half-Heusler BiCoHf by DFT (PBEsol) (remark: without LO-TO splitting) → maximum zone-center phonon frequency (no LO-TO splitting) 222 cm-1
WSnO5 [I4mm] by DFT (PBE) (remark: without LO-TO splitting) → maximum zone-center phonon frequency (no LO-TO splitting) 990 cm-1
RuNbCN [P3m1] by MACE-MPA-0 (machine-learned potential) (remark: without LO-TO splitting) → maximum zone-center phonon frequency (no LO-TO splitting) 382 cm-1
Sn2Ge5Si5 [P3m1] by GFN1-xTB (tight binding) (remark: without LO-TO splitting) → maximum zone-center phonon frequency (no LO-TO splitting) 449 cm-1
Cu3Au-type Pt3Ti, biaxially strained by +2.4% in the (001) plane by DFT (r2SCAN) (remark: without LO-TO splitting) → maximum zone-center phonon frequency (no LO-TO splitting) 170 cm-1
rock-salt niobium carbide [Fm-3m] by PW91 (remark: without LO-TO splitting) → maximum zone-center phonon frequency (no LO-TO splitting) 515 cm-1 [experiment: zone-centre TO phonon 17 THz (zone-centre optical mode, TO and LO not distinguished)]
AlYBN3 [P3m1] by PET-OMat-S (machine-learned potential) (remark: without LO-TO splitting) → maximum zone-center phonon frequency (no LO-TO splitting) 1173 cm-1
GaInN2 [P3m1] by rev-vdW-DF2 (remark: without LO-TO splitting) → maximum zone-center phonon frequency (no LO-TO splitting) 633 cm-1
HfCl4 [P2/c] by PBE+D3(BJ) (remark: without LO-TO splitting) → maximum zone-center phonon frequency (no LO-TO splitting) 385 cm-1
MnCuP [P-62m] by MACE-MPA-0 (machine-learned potential) (remark: doubtful: it relaxed to a cell whose proportions differ from the given one's by over 8%; without LO-TO splitting) → maximum zone-center phonon frequency (no LO-TO splitting) 321 cm-1
SnTiS4 [P-3m1], biaxially strained by +1.6% in the (0001) plane by PET-MAD-S 1.6+D3(BJ) (machine-learned potential) (remark: without LO-TO splitting) → maximum zone-center phonon frequency (no LO-TO splitting) 374 cm-1
Ni3Pt4Fe7 [Pm] by EAM (force field) (remark: without LO-TO splitting) → maximum zone-center phonon frequency (no LO-TO splitting) 272 cm-1
Al7Ni [C2/m] by MACE-MPA-0 (machine-learned potential) (remark: without LO-TO splitting) → maximum zone-center phonon frequency (no LO-TO splitting) 323 cm-1
PbSn [R-3m], -1.5% biaxial strain in the (10-10) plane by DFT (LDA) (remark: without LO-TO splitting) → maximum zone-center phonon frequency (no LO-TO splitting) 100 cm-1
CdAgO2 [R-3m] by SevenNet-l3i5 (machine-learned potential) (remark: without LO-TO splitting) → maximum zone-center phonon frequency (no LO-TO splitting) 366 cm-1
Ga3AlSbAs3 [Cm] by PET-OMAD-S (machine-learned potential) (remark: without LO-TO splitting) → maximum zone-center phonon frequency (no LO-TO splitting) 335 cm-1
silver aluminate (AgAlO2) [P6_3/mmc] by DFT (PBEsol) (remark: without LO-TO splitting) → maximum zone-center phonon frequency (no LO-TO splitting) 782 cm-1 [experiment: AgAlO2 (3-layer polytype, R-3m): highest zone-centre phonon 711 cm⁻¹ (powder, Raman)]
Ba2ZrNbO6 [P4/mmm] by DFT (PBE) (remark: without LO-TO splitting) → maximum zone-center phonon frequency (no LO-TO splitting) 616 cm-1
Al2CuAgS4 [I-4] by PET-MAD-S 1.6 (machine-learned potential) (remark: without LO-TO splitting) → maximum zone-center phonon frequency (no LO-TO splitting) 435 cm-1
Li5NCl2 [R-3m], +1.5% [1-100] uniaxial strain, lateral dimensions fixed by DFT (r2SCAN) (remark: without LO-TO splitting) → maximum zone-center phonon frequency (no LO-TO splitting) 666 cm-1
Ti4O7Te [Pmm2] by MACE-MPA-0 (machine-learned potential) (remark: without LO-TO splitting) → maximum zone-center phonon frequency (no LO-TO splitting) 636 cm-1
MoW2S6 [P3m1], (0001)-plane biaxial strain: +3%, cell clamped out of plane by r2SCAN+D3(BJ) (remark: without LO-TO splitting) → maximum zone-center phonon frequency (no LO-TO splitting) 458 cm-1
thallium gallium telluride (TlGaTe2), 2D sheet by PBE+D3 (remark: without LO-TO splitting) → maximum zone-center phonon frequency (no LO-TO splitting) 201 cm-1
zinc-blende manganese mononitride by DFT (PBEsol) (remark: without LO-TO splitting) → maximum zone-center phonon frequency (no LO-TO splitting) 515 cm-1